Computed values

Mn₂GaAl [Pmmm, No. 47], nonmagnetic calculation by DFT (PBE) => DOS near E_F (about ±0.4 eV) 1.797 states/eV per atom, energy relative to the FM-initialized state 464.7 meV per Mn atom
Cu₂TlTe₂ [I4/mmm, No. 139] by DFT (PBEsol) => ρλ product along [001] 67.39 10⁻¹⁶ Ω m²
MgCuP [Pnma, No. 62], biaxially strained by +2% in the (100) plane, cell otherwise fixed by PBE+D3 (remark: doubtful: the gap is so narrow that the bands may be crossed or inverted) => calculated minimum vertical band gap 0.550 eV
Sn₃STe₂ [P3̄m1, No. 164] by WC => formation energy -0.38 eV per atom
Ce [Fm3̄m, No. 225], initially C2/m by PET-OMat-S (machine-learned potential) => energy relative to the face-centred cubic (fcc) structure 1.20 meV per atom
ZnHF [F-43m] by DFT (PBEsol) => mass density 4.883 g/cm3, average nearest-neighbor distance ⟨d_NN⟩ 2.113 angstrom, lattice parameter a 4.879 angstrom, average of the 8 shortest interatomic distances from the Zn site 2.113 angstrom
Hf₃GeO₈ [Immm, No. 71] by DFT (PBEsol) => mass density 8.764 g/cm3, average nearest-neighbor distance ⟨d_NN⟩ 1.974 angstrom, lattice parameter a 6.263 angstrom, lattice parameter b 6.674 angstrom, unit-cell parameter c 6.674 angstrom, average of the 6 shortest interatomic distances from the Ge site 1.937 angstrom
rock salt ScN by DFT (LDA) => incompressibility 221 GPa; vs observed: bulk modulus = 221 GPa (powder, synchrotron XRD in a diamond anvil cell to 53.9 GPa)
TaWO₄ [I4̄m2, No. 119] by vdW-DF-C09 => formation energy -2.46 eV per atom
WMo₇ [P2/m, No. 10] by DFT (PBE) => lattice parameter a 2.742 angstrom, lattice parameter b 8.952 angstrom, unit-cell parameter c 5.247 angstrom, mass density 11.20 g/cm3, average nearest-neighbor distance ⟨d_NN⟩ 2.739 angstrom, β angle of the conventional unit cell 100.0 deg
Li₂MnNbO₄ [Imma, No. 74] by DFT (PBE) => DOS near E_F (about ±0.4 eV) 0.199 states/eV per atom, DOS spin polarization near E_F -31.39 %, largest local magnetic moment (spin contribution) 3.964 μ_B
δ-WN [P-6m2], +1% biaxial strain in the (0001) plane by DFT (PBEsol) (remark: without LO-TO splitting) => top zone-centre optical mode 480 cm-1
Ti₂Pt₂GeSi [R3m, No. 160], +0.8% (0001) biaxial strain by MACE-MPA-0 (machine-learned potential) => energy difference ΔE with respect to the unstrained lattice 1.820 meV per atom, mean biaxial stress (tension positive) 2.069 GPa
WIn₂B₂ [Imm2, No. 44] by MACE-MPA-0 (machine-learned potential) => incompressibility 108 GPa
RuFeS₄ [P2/m, No. 10] by WC => formation energy -0.80 eV per atom
Zr3Ge3N8 [R3] by DFT (PBEsol) (remark: doubtful) => m_h* (harmonic average over directions) 2.486 m₀
LaTaO₄ [I4̄m2, No. 119], +1% uniaxial deformation along [110], cell otherwise fixed by DFT (PBEsol) => average nearest-neighbor distance ⟨d_NN⟩ 2.040 angstrom, minimum first-shell distance around O 1.973 angstrom, maximum first-shell O–neighbour separation r_max 2.033 angstrom
MgCd₂Zn₃O₆ [P3m1, No. 156], biaxially strained by +2% in the (0001) plane, cell otherwise fixed by DFT (LDA) => energy difference ΔE with respect to the unstrained lattice 8.116 meV per atom, mean biaxial stress (tension positive) 5.188 GPa
B2 ScAl [Pm3̄m, No. 221], -1.5% (001) biaxial strain by DFT (PBEsol) => DOS near E_F (about ±0.2 eV) 0.409 states/eV per atom, average band velocity magnitude at E_F 4.437 10⁵ m/s, energy difference ΔE with respect to the unstrained lattice 1.622 meV per atom, mean biaxial stress (tension positive) -0.882 GPa
LiSrNb₂O₆ [Cmmm, No. 65] by DFT (PBE) => volume per atom 12.7 Å3/atom
SnSiC₂ [P6₃mc, No. 186], biaxially strained by -2.4% in the (0001) plane, cell otherwise fixed by PET-OMAD-S+D3(BJ) (machine-learned potential) (remark: without LO-TO splitting) => top zone-centre optical mode 923 cm-1
Al by DFT (r2SCAN) => DOS near E_F (about ±0.2 eV) 0.372 states/eV per atom, average band velocity magnitude at E_F 15.50 10⁵ m/s
SrLaGaO₄ [I4mm, No. 107], +1% (110) biaxial strain by HSE06@PBE => calculated bandgap 5.24 eV
perovskite KMgF3 [Pm-3m] by HSE06@PBE => calculated minimum vertical band gap 9.834 eV